First-principles data

* GaBr3 in P21/c, no. 14: r2SCAN+rVV10 volume per atom 31.6 Å³ per atom; vs experimental value: volume = 32.76 Å³/atom (diffraction)
* BaIn6 in Cmcm: r2SCAN volume per atom 30.1 Å³ per atom
* Na3LaSc2Te6 in C2/m, no. 12: r2SCAN+rVV10 volume per atom 30.4 Å³ per atom
* La2CoGe2 in C2/m: r2SCAN volume per atom 23.7 Å³ per atom
* Pd12Zn3In in P4/mmm, no. 123: r2SCAN volume per atom 14.9 Å³ per atom
* YScBr6 in C2: r2SCAN+rVV10 volume per atom 32.2 Å³ per atom
* TaVGaC in P-6m2: r2SCAN volume per atom 13.1 Å³ per atom
* CoNiB in Fmmm, no. 69: r2SCAN volume per atom 8.6 Å³ per atom